formula & space group & method & volume [Å3/atom] & expt. \\
\hline
ZnInPSe & R3m & BLYP & 27 & - \\
Pb4SnS3Te2 & R3m & rev-vdW-DF2 & 29 & - \\
gallium(II) sulfide (GaS) & I4/mmm & DFT-r2SCAN & 18 & GaS (P63/mmc): volume 21.57 Å³/atom (diffraction) \\
AlHf$_{5}$Rh$_{4}$ & P4/mmm & PET-OMat-S (machine-learned potential) & 18 & - \\